First-principles data

crystal & symmetry & case & functional & result & experiment \\
\hline
NaNCO & R3m & - & DFT (PBEsol) & volume 14.2 Å3/atom & volume 13.93 Å³/atom (diffraction) \\
Zn$_4$CdS$_2$Se$_3$ & R3m, No. 160 & (0001) plane strained biaxially by +1.2% & PET-OMat-S (machine-learned potential) & ΔE vs. the undeformed cell 2.336 meV/atom; average in-plane stress (σ$_{xx}$ + σ$_{yy}$)/2 (tensile > 0) 1.311 GPa & - \\
CdErCsTe$_3$ & Cmcm, No. 63 & uniaxial strain ε = -0.75% along [001] & DFT (PBEsol) & volume 35.9 Å3/atom & unstrained CdErCsTe3 (Cmcm): volume 36.59 Å³/atom (293 K, diffraction) \\
Sc$_2$Sr$_2$O$_5$ & P4/mmm, No. 123 & - & vdW-DF2 & CBM effective mass 0.78 m₀ & - \\